DFT results

At the rSCAN level, ZrTaPtZn [P4mm, tetragonal] (remark: doubtful: it includes the strain energy of another functional's geometry) shows a formation energy of -0.36 eV per atom.

At the PBEsol level, K2MnS2 [Ibam, orthorhombic] (under uniaxial strain of +0.8% in the [100] direction) shows a V/N of 26.3 Å3/atom. In experiments on unstrained K2MnS2 (Ibam), the volume is 27.06 Å³/atom (diffraction).

According to r2SCAN, Mg2Cu [P6_222, hexagonal] (under uniaxial strain of +2% in the [1-100] direction) has a density of states N(E) averaged over approximately E_F ± 0.4 eV of 0.304 states/eV per atom, a strain energy per atom of 1.533 meV atom⁻¹ and a uniaxial stress (tension positive) of 1.517 GPa.

At the PBEsol level, Si3As4 [P31c, trigonal] (-2.4% (0001) biaxial strain) shows a strain energy per atom of 8.521 meV atom⁻¹ and a mean in-plane normal stress in the tension-positive convention of -2.501 GPa.